DFT results

Calculations on NaCaSb (F-43m) with PET-MAD-S 1.6 (machine-learned potential) yield a V/N of 33.0 Å³ per atom. Calculations on MoPd₂ (I4/mmm) with SG4 yield a V/N of 14.6 Å³ per atom. Calculations on MgZnPN₃ (Cm) (2/2 SL) with DFT-HSE06 yield a V/N of 10.6 Å³ per atom. Calculations on Hf₂Nb₂C₂SeS (P3m1) (2/2 SL) with PET-OMAD-S (machine-learned potential) yield a V/N of 14.4 Å³ per atom. With BEEF-vdW, we obtain for Cu₂AlGaS₄ (P222₁) (2/2 SL) a V/N of 19.3 Å³ per atom. With DFT-r2SCAN, we obtain for ScCu₂Ga₃ (P6/mmm) a V/N of 15.3 Å³ per atom. With DFT-PBEsol, we obtain for SnTe2 (P63mc) a V/N of 30.1 Å³ per atom. Calculations on AgAu (P4/nmm) (4/4 SL) with SG4 yield a V/N of 16.9 Å³ per atom. With DFT-PBEsol, we obtain for PbMgSeTe (P63mc) a V/N of 31.3 Å³ per atom. Calculations on zircon lutetium orthovanadate with DFT-PBEsol yield a V/N of 12.7 Å³ per atom. As measured, it has a volume of 12.80 Å³/atom (298 K, diffraction). Calculations on Cu₂SiGeAs₂S₂ (R3m) (1/1 SL) with DFT-r2SCAN yield a V/N of 19.5 Å³ per atom. Calculations on SrSb₂ (P2₁/m) with PET-OMat-S (machine-learned potential) yield a V/N of 32.5 Å³ per atom. With DFT-PBEsol, we obtain for Pt2Pd2SiGe (P4/nmm) (2 + 2 superlattice) a V/N of 15.2 Å³ per atom. With optPBE-vdW, we obtain for Ca2GeSiN4 (I-4) a V/N of 12.9 Å³ per atom. Calculations on TaCoNiSi₃ (R3m) with SevenNet-l3i5 (machine-learned potential) (remark: doubtful: it relaxed to a cell whose proportions differ from the given one's by over 8%) yield a V/N of 14.1 Å³ per atom. With DFT-r2SCAN, we obtain for IrSn2 (Fm-3m) a V/N of 21.6 Å³ per atom. In experiments on it, the volume is 21.22 Å³/atom (diffraction). Calculations on ZrNb2N (P4/nmm) with DFT-PBEsol yield a V/N of 15.0 Å³ per atom. Calculations on Sc₂Ni₈ZnAu (P-4m2) (1/1 SL) with DFT-PBEsol yield a V/N of 12.5 Å³ per atom. Calculations on Hg₃ZnSeSTe₂ (P3m1) (2/2 SL) with DFT-PBEsol yield a V/N of 29.2 Å³ per atom. Calculations on Sr₂Ag₂Bi₂Se₃S₃ (Pm) (1/1 SL) with DFT-r2SCAN yield a V/N of 26.2 Å³ per atom. Calculations on Ru₂BC (P-6m2) (2/2 SL) with MACE-MPA-0 (machine-learned potential) yield a V/N of 9.9 Å³ per atom. With PET-MAD-S 1.6 (machine-learned potential), we obtain for ZrTiTe2 (P-6m2) (4 + 4 superlattice) a V/N of 22.9 Å³ per atom. Calculations on D03 Fe₃Ge with DFT-PBEsol yield a V/N of 11.2 Å³ per atom. Experiment gives Fe3Ge (P63/mmc) a volume of 12.21 Å³/atom (diffraction). Calculations on ordered Hf₀.₅Ti₀.₅V₃ (P2₁/m) (2/2 SL) with PET-MAD-S 1.6 (machine-learned potential) yield a V/N of 15.1 Å³ per atom.